RbScTe2 (R-3m) (treated as non-magnetic) was studied in r2SCAN+rVV10, where its atomic volume equals 34 Å³ per atom.
FeNi11Ga2Al2 (P4/mmm) was studied in r2SCAN, where its atomic volume equals 11 Å³ per atom.
Ta4Ni12C (Cmmm) (treated as non-magnetic) was studied in r2SCAN, where its atomic volume equals 12 Å³ per atom.
Within r2SCAN, Ti3SnO8 (P2) is found to have an atomic volume of 11 Å³ per atom.
In2GeS4 (Imma) was studied in r2SCAN+rVV10, where its atomic volume equals 23 Å³ per atom.
Within r2SCAN, BaHf2N3 (Cmcm) is found to have an atomic volume of 16 Å³ per atom.
Within r2SCAN, ScIn2(BO3)3 (C2/c) is found to have an atomic volume of 10 Å³ per atom.
Within r2SCAN+rVV10, LaO (P3m1) is found to have an atomic volume of 20 Å³ per atom.
Within r2SCAN, Rh3Si (I4/mcm) is found to have an atomic volume of 13 Å³ per atom.
Li2ZnGaAlS5 (C2) was studied in r2SCAN+rVV10, where its atomic volume equals 20 Å³ per atom.
KCa3Dy2Ru6Si6 (P4mm) was studied in r2SCAN, where its atomic volume equals 22 Å³ per atom.
Within r2SCAN+rVV10, InHF2 (Pnma) is found to have an atomic volume of 14 Å³ per atom.
Within r2SCAN, Ca3MgCdO5 (P1) is found to have an atomic volume of 13 Å³ per atom.
Within HSE06, HgSO4 (Pmn21) is found to have an atomic volume of 13 Å³ per atom. Measurements on HgSO4 (Pmn21) find a volume of 12.65 Å³/atom (diffraction).
ZnCN2 (I-4m2) was studied in r2SCAN, where its atomic volume equals 13 Å³ per atom. Measurements on ZnCN2 (I-42d) find a volume of 13.16 Å³/atom (293 K, diffraction).
Co3NiAlSi3 (P1) was studied in r2SCAN, where its atomic volume equals 11 Å³ per atom.
Within r2SCAN, ordered HfGe1.5Si0.5 (Amm2) is found to have an atomic volume of 17 Å³ per atom.
Within r2SCAN, LaGa2 (P6/mmm) is found to have an atomic volume of 24 Å³ per atom. Measurements on it find a volume of 23.71 Å³/atom (diffraction).
Within r2SCAN+rVV10, Ag2MgI4 (I-4) is found to have an atomic volume of 36 Å³ per atom.
Within r2SCAN, Na2CuAl3Si3 (Imm2) is found to have an atomic volume of 19 Å³ per atom.
Within r2SCAN+rVV10, GeMoS2Cl4 (P312) is found to have an atomic volume of 27 Å³ per atom.
Within PBEsol, YFe2Si3 (P-3m1) is found to have an atomic volume of 14 Å³ per atom.
Within r2SCAN, CuCd2GaS4 (P2) is found to have an atomic volume of 22 Å³ per atom.
GdBi7In8S24 (Cm) was studied in r2SCAN+rVV10, where its atomic volume equals 25 Å³ per atom.